formula  space group  case  lab value  method  remark  result
rhombohedral Mg4Au2In  R-3m, no. 166  neutral magnesium vacancy (V_Mg) (10-fold site), supercell size: 28 atoms  -  revTPSS  -  density of electronic states g(E) within roughly 0.4 eV on either side of the Fermi level 0.334 states/eV per atom
Mg2Pd2In3  C2/m  (100) surface, 9.1 Å film  -  SCAN+rVV10  -  workfunction 4.07 eV
BaSrCoVO6  F-43m  -  -  r2SCAN  -  E_f -2.56 eV/atom
Rb2CdFCl3  Immm  -  -  r2SCAN  -  lattice parameter a 4.448 angstrom; b 5.212 angstrom; unit-cell parameter c 16.67 angstrom
TaMo3Se8  Pm  sheet, 1 layer  -  rVV10  -  E_f -0.52 eV/atom
trigonal Ta2WSe2Te4  P3m1, no. 156  -  -  r2SCAN+rVV10  -  density of electronic states g(E) within roughly 0.4 eV on either side of the Fermi level 0.534 states/eV per atom
tetragonal ordered TiIn0.5Ga0.5  P4/mmm, no. 123  (110) surface, film thickness 6.1 Å  -  r2SCAN  -  surface formation energy 1.50 J/m²
BaAg2BSe4  I-42m  C substituting for B, 1 in 4  -  HISS  -  density of electronic states g(E) within roughly 0.4 eV on either side of the Fermi level 0.263 states/eV per atom
orthorhombic RuNiAl12  Amm2, no. 38  neutral hydrogen interstitial defect (H_i), 28-atom host supercell, chemical potentials taken from the elemental phases  -  PET-OMAD-S (machine-learned potential)  -  E_f 0.57 eV
tetragonal Ta2FeB2  P4/mbm, no. 127  neutral iron vacancy (V_Fe), 30-atom host supercell, chemical potentials taken from the elemental phases  -  r2SCAN  doubtful: it includes the strain energy of another functional's geometry  E_f 2.13 eV
CrPSe4  P-1  neutral Li interstitial, 36-atom cell, from the pure elements  -  LDA  doubtful: it includes the strain energy of another functional's geometry  E_f -1.37 eV
orthorhombic Sr3MnN3  Cmcm, no. 63  platinum-on-manganese substitution (Pt_Mn), 1 out of 4  -  PBEsol  -  ΔE_sub 1.71 eV
rhombohedral ordered Zr0.75Ti0.25Se2  R-3m, no. 166  -  -  r2SCAN+D3(BJ)  -  E_f -1.49 eV/atom
rhombohedral Ba3SrPt3  R-3, no. 148  (0001) surface, film thickness 12.0 Å  -  SG4  -  density of electronic states g(E) within roughly 0.2 eV on either side of the Fermi level 0.485 states/eV per atom
trigonal Mg3Y3Cu2Zn  P31m, no. 157  palladium-on-copper substitution (Pd_Cu), 1 out of 6  -  sX-LDA  -  density of electronic states g(E) within roughly 0.4 eV on either side of the Fermi level 0.710 states/eV per atom
stannite Cu2HgSiTe4  I-42m, no. 121  manganese-on-mercury substitution (Mn_Hg), 1 out of 4  -  r2SCAN  -  total magnetic moment per cell 5 Bohr magnetons; maximum site-projected spin moment 4.507 Bohr magnetons
orthorhombic ZnGeAs2  Ama2, no. 40  -  ZnGeAs2 (I-42d): volume = 22.40 Å³/atom (diffraction)  SevenNet-l3i5 (machine-learned potential)  -  volume per atom 23.7 Å^3/atom
monoclinic Al4InGaSe6  Cm, no. 8  -  -  LDA  doubtful: it includes the strain energy of another functional's geometry  alloy formation enthalpy from the Cm parent compounds In5GaSe6 and Al5GaSe6 -3.307 meV/atom
MnCO3  P2/c  -  -  PBEsol+DMFT  not the ground state  long-time d-shell moment in the paramagnet (maximum over sites) 4.868 Bohr magnetons; largest instantaneous d-electron local moment 4.881 Bohr magnetons
hexagonal Ti3Nb3Ge2Si  P-62m, no. 189  -  -  LDA  -  density of electronic states g(E) within roughly 0.2 eV on either side of the Fermi level 0.809 states/eV per atom
hexagonal Zr2Co12P7  P-6, no. 174  niobium-on-zirconium substitution (Nb_Zr) (18-fold site), 1 out of 4  -  MACE-MPA-0 (machine-learned potential)  -  ΔE_sub 1.54 eV
hexagonal Ti3Cr2Si3  P6_3/mcm, no. 193  neutral hydrogen interstitial defect (H_i), supercell size: 32 atoms  -  WC  doubtful: the average over energy may be far from the value at the Fermi level itself, and can even change the other way  density of electronic states g(E) within roughly 0.4 eV on either side of the Fermi level 0.817 states/eV per atom
rhombohedral Co3Sn4  R-3m, no. 166  -  -  r2SCAN+rVV10  -  volume per atom 17.7 Å^3/atom
orthorhombic BaNiGe  Pnma, no. 62  -  -  MS-PBEl  -  density of electronic states g(E) within roughly 0.4 eV on either side of the Fermi level 0.583 states/eV per atom